formula; space group; system; measured; theory; remark; result
Y5Rh2O12; C2/m; -; -; hybrid DFT (HSE06); -; maximum atom-resolved spin moment 0.822 μ_B
NaCrO2; C2/m; fixed InCrO2 cell; -; hybrid DFT (HSE06); -; maximum atom-resolved spin moment 2.855 μ_B
Rb2CuMnCl6; P-3m1; -; -; hybrid DFT (HSE06); doubtful; maximum atom-resolved spin moment 4.523 μ_B
NdHI2; R3m; -; -; HSE06+D3(BJ); not the ground state; maximum atom-resolved spin moment 3.004 μ_B
LaFeO3; Pnma; -; ordered moment 4.4 μB (for Fe, at 110 K, by neutron diffraction, on a polycrystal); hybrid DFT (HSE06); -; maximum atom-resolved spin moment 4.245 μ_B
MnSeO4; Cmcm; biaxial ε_∥ = -2.25%, (001) plane; unstrained MnSeO4 (α, NiSO4 type, Cmcm): ordered moment 4.76 μB (for Mn, 5 K, neutron diffraction); DFT (r2SCAN); -; "maximum atom-resolved spin moment 4.557 μ_B; E_strained − E_unstrained 5.718 meV/atom; mean in-plane stress σ_∥ (positive = tensile) -2.895 GPa"
CsMnI3; Pm-3m; -; CsMnI3 (P63/mmc): ordered moment 3.7 μB (powder, for Mn, neutron diffraction); PBEsol+U; -; maximum atom-resolved spin moment 4.593 μ_B
NaMnVF6; P312; -; -; hybrid DFT (HSE06); -; maximum atom-resolved spin moment 4.646 μ_B
Cu2CrSe4; Ama2; -; -; hybrid DFT (HSE06); -; maximum atom-resolved spin moment 2.561 μ_B
cubic perovskite CsMnCl3; -; biaxial ε_∥ = -3%, (001) plane; -; DFT (LDA); -; maximum atom-resolved spin moment 4.353 μ_B
epsilon-Co3N; -; biaxial ε_∥ = +1.6%, (10-10) plane; -; HSEsol; -; maximum atom-resolved spin moment 1.482 μ_B
Pb2FeMoO6; P4/mmm; -; -; hybrid DFT (HSE06); doubtful; maximum atom-resolved spin moment 4.177 μ_B
Co2CrGaO6; R3; (0001) in-plane biaxial strain of +1.6%, no out-of-plane cell relaxation; -; WC; -; maximum atom-resolved spin moment 2.477 μ_B
Ni4SnSiO8; F-43m; parallel (FM) spin order; -; r2SCANh; -; maximum atom-resolved spin moment 1.695 μ_B
C2H8MnN2O4Te2; P21/c; P = 8 GPa; -; TASK; -; maximum atom-resolved spin moment 4.584 μ_B
Li14Mn2O9; P-3; +2% biaxial strain in the (0001) plane; -; AM05; -; maximum atom-resolved spin moment 4.136 μ_B